{"compound": "InAlPAs", "space_group": "R3m", "system": "+3% biaxial strain in the (0001) plane", "method": "optB88-vdW", "lowest optical phonon frequency at Γ (imaginary shown as negative) [cm⁻¹]": 70.31}
{"compound": "ordered W0.5Mo0.5Te2", "space_group": "P-3m1, no. 164", "system": "+1.5% biaxial strain in the (0001) plane, other dimensions held", "method": "rev-vdW-DF2", "average nearest-neighbor distance ⟨dNN⟩ [Å]": 2.745, "shortest Te nearest-neighbour distance [Å]": 2.742, "largest Te–ligand distance in the first coordination shell [Å]": 2.747}
{"compound": "Li6AsO5Cl", "space_group": "F-43m, no. 216", "method": "SevenNet-l3i5 (machine-learned potential)", "cell volume per atom [Å³ per atom]": 11.9}
{"compound": "KInP2S7", "space_group": "C2", "system": "+3% biaxial strain in the (010) plane, other dimensions held", "method": "r²SCAN", "electron effective mass m* [mₑ]": 1.31}
{"compound": "TiWO5 (titanium tungsten oxide)", "space_group": "Pmm2, no. 25", "system": "+0.8% uniaxial strain along [010]", "method": "PBE", "cell volume per atom [Å³ per atom]": 13.6}
{"compound": "4H-Ge", "system": "+3% biaxial strain in the (10-10) plane, other dimensions held", "method": "PBEsol", "remark": "doubtful: the k-mesh, or the interpolation on it, may be too coarse", "lowest optical phonon frequency at Γ (imaginary shown as negative) [cm⁻¹]": 47.51}
{"compound": "V3Mn3GeSi2", "space_group": "Ima2", "method": "PBE", "cell volume per atom [Å³ per atom]": 12.7}
{"compound": "intermetallic Cu2NiSn", "space_group": "Pmmn, no. 59", "system": "+3% biaxial strain in the (001) plane", "method": "PET-MAD-S 1.6 (machine-learned potential)", "cell volume per atom [Å³ per atom]": 13.8, "experiment": "unstrained Cu2NiSn (Fm-3m): volume = 13.26 Å³/atom (diffraction)"}
{"compound": "SiO2", "space_group": "I41/amd", "method": "non-SCC DFTB (tight binding)", "structural energy difference relative to the C2/c form [meV/atom]": 306.1}
{"compound": "ScGa2AlSe6 (scandium gallium aluminum selenide)", "space_group": "R3, no. 146", "method": "PBEsol", "remark": "without LO-TO splitting", "ω_max(Γ) [cm⁻¹]": 277}
{"compound": "LiBeP (lithium beryllium phosphide)", "space_group": "P4/nmm, no. 129", "method": "PBE", "ΔEf [eV per atom]": -0.60}
{"compound": "SnI2", "system": "sheet", "method": "vdW-DF-cx", "ionization potential (IP) [eV]": 5.70}